Computed values

At the hybrid DFT (HSE06) level, AgCu (Pm-3m) (on the lattice of PdCu) (remark: without LO-TO splitting) shows a highest phonon wavenumber at q = 0 (without LO–TO splitting) of 221 1/cm.

At the DFT (r2SCAN) level, AuInTe4 (C2/m, No. 12) (+3% biaxial strain in the (001) plane) (remark: doubtful: the cell's symmetry or starting geometry may have kept it from a lower structure; without LO-TO splitting) shows a highest phonon wavenumber at q = 0 (without LO–TO splitting) of 142 1/cm.

According to rVV10, As2Se3 (Pnma) (remark: without LO-TO splitting) has a highest phonon wavenumber at q = 0 (without LO–TO splitting) of 250 1/cm.

At the DFT (r2SCAN) level, HfAl2Mn3 (P4/mmm, No. 123) (+1.8% shear strain between [100] and [001]) (remark: without LO-TO splitting) shows a highest phonon wavenumber at q = 0 (without LO–TO splitting) of 302 1/cm.

At the MACE-MPA-0 (machine-learned potential) level, ScPtNiZn (I-4m2, No. 119) (remark: without LO-TO splitting) shows a highest phonon wavenumber at q = 0 (without LO–TO splitting) of 252 1/cm.

At the DFT (PBEsol) level, Sr2CoRuFe2Si4 (C222) (remark: without LO-TO splitting) shows a highest phonon wavenumber at q = 0 (without LO–TO splitting) of 420 1/cm.

According to r2SCAN+rVV10, ZrMoSe3Te (P3m1) (+3% shear strain between [1-100] and [0001]) (remark: without LO-TO splitting) has a highest phonon wavenumber at q = 0 (without LO–TO splitting) of 298 1/cm.

According to hybrid DFT (HSE06), MgHfAg4 (Cmmm, No. 65) (remark: without LO-TO splitting) has a highest phonon wavenumber at q = 0 (without LO–TO splitting) of 227 1/cm.

According to r2SCAN+D3(BJ), H4SnAs2F2 (C2/m) (remark: without LO-TO splitting) has a highest phonon wavenumber at q = 0 (without LO–TO splitting) of 2304 1/cm.

At the hybrid DFT (HSE06) level, Si4C3Ge (Pmm2, No. 25) (remark: without LO-TO splitting) shows a highest phonon wavenumber at q = 0 (without LO–TO splitting) of 800 1/cm.

According to DFT (PBEsol), MgSiP2O8 (C2/m, No. 12) (remark: without LO-TO splitting) has a highest phonon wavenumber at q = 0 (without LO–TO splitting) of 1228 1/cm.

At the PBEsol+D3 level, Ba2GeO4 (I4/mmm) (+2% uniaxial strain along [001]) (remark: without LO-TO splitting) shows a highest phonon wavenumber at q = 0 (without LO–TO splitting) of 506 1/cm.

According to DFT (r2SCAN), ordered PbS0.4Se0.4Te0.2 (R3m, No. 160) (+2% uniaxial strain along [0001], other dimensions held) (remark: without LO-TO splitting) has a highest phonon wavenumber at q = 0 (without LO–TO splitting) of 217 1/cm.

At the DFT (r2SCAN) level, ordered Rb0.5K1.5NaAs (P3m1, No. 156) (remark: without LO-TO splitting) shows a highest phonon wavenumber at q = 0 (without LO–TO splitting) of 161 1/cm.

At the DFT (PBEsol) level, MgZrP2 (R-3m, No. 166) (remark: without LO-TO splitting) shows a highest phonon wavenumber at q = 0 (without LO–TO splitting) of 329 1/cm.

At the PET-OMat-S (machine-learned potential) level, magnesium metasilicate post-perovskite (Cmcm, No. 63) (+2.25% shear strain between [010] and [100]) (remark: without LO-TO splitting) shows a highest phonon wavenumber at q = 0 (without LO–TO splitting) of 786 1/cm. In the lab, unstrained MgSiO3 (R-3) shows a highest zone-centre phonon of 802 cm⁻¹ (powder, 293 K, Raman spectroscopy).